{"formula": "C₂H₅ClN₆PbS", "sg": "P2₁/c", "xc": "r²SCAN shifted to the HSE06 gap+SOC", "RI (long-wavelength limit)": 1.98, "ε∞": 3.94, "n(589 nm)": 2.05, "long-wavelength birefringence": 0.098, "birefringence at a wavelength of 589 nm": 0.092, "Abbe number": 18}
{"formula": "Pt₅Ag", "sg": "P4/mmm", "xc": "DFT (r2SCAN)", "ε2^inter(3 eV)": 11, "ε2^inter(5 eV)": 4.4}
{"formula": "C₄H₇N₇O₄", "sg": "P1̄", "measured": "volume = 9.74 Å³/atom (173 K, diffraction)", "xc": "r²SCAN+rVV10", "volume [Å3/atom]": 9.1}
{"formula": "SrY₂F₈", "sg": "C2/m", "xc": "DFT (r2SCAN)", "electron effective mass along a direction 8° from the reciprocal axis c* [m_e]": 1.0, "electron m* at 8° relative to the a axis [m_e]": 1.1, "conduction-band effective mass along b [m_e]": 1.4}
{"formula": "SrGe(AsO₄)₂", "sg": "C2/m", "xc": "r²SCAN shifted to the HSE06 gap", "refractive index along a* (λ = 589 nm)": 1.75, "nb(589 nm)": 1.75, "nc(589 nm)": 1.80}
{"formula": "Li2MgRhO4", "sg": "P2/m", "xc": "hybrid DFT (HSE06)", "maximum magnitude of the atomic-sphere moment μ(Rh) [μB]": 0.57, "maximum magnitude of the atomic-sphere moment μ(O) [μB]": 0.12}
{"formula": "Hf₅GaSb₃", "sg": "P6₃/mcm", "xc": "DFT (r2SCAN)", "electronic density of states at the Fermi level N(EF) [per eV per atom]": 0.35}
{"formula": "CuCr₄VSe₈", "sg": "F4̄3m", "xc": "r²SCAN+SOC", "spin magnetisation [T]": 0.56}
{"formula": "Rb2CrTiS4", "sg": "Fddd", "xc": "r²SCAN+rVV10", "opposite-spin valence band edge below the VBM [eV]": 1.66, "fully spin-polarised energy range at the bottom of the conduction band [eV]": 0.40}
{"formula": "Y₃Pd₁₃B₂", "sg": "P6/mmm", "xc": "DFT (r2SCAN)", "Y 4d orbital occupancy per atom": 1.7, "occupied Y 4d band center relative to the Fermi level [eV]": -2.76, "Pd 4d orbital occupancy per atom": 9.3, "occupied Pd 4d band center relative to the Fermi level [eV]": -3.04, "B 2p orbital occupancy per atom": 2.4, "occupied B 2p band center relative to the Fermi level [eV]": -4.89}
{"formula": "C13H9AlBCl6N", "sg": "P-1", "xc": "r²SCAN+rVV10", "E_hull [meV atom⁻¹]": 144, "atomization energy per atom [eV atom⁻¹]": 5.05, "crystallographic density Dx [g cm⁻³]": 1.67}
{"formula": "Ru₂GaAl", "sg": "P4/mmm", "xc": "DFT (r2SCAN)", "remark": "metallic, and in good metals electrons carry most of the heat", "κel at 300 K from the Wiedemann–Franz relation [W/(m K)]": 84, "B/G ratio": 2.01, "longitudinal sound velocity vL [km s⁻¹]": 6.36, "sound velocity vT (shear mode) [km s⁻¹]": 3.48, "average sound velocity [km s⁻¹]": 3.88, "TD [K]": 487, "κL,min [W/(m K)]": 1.3}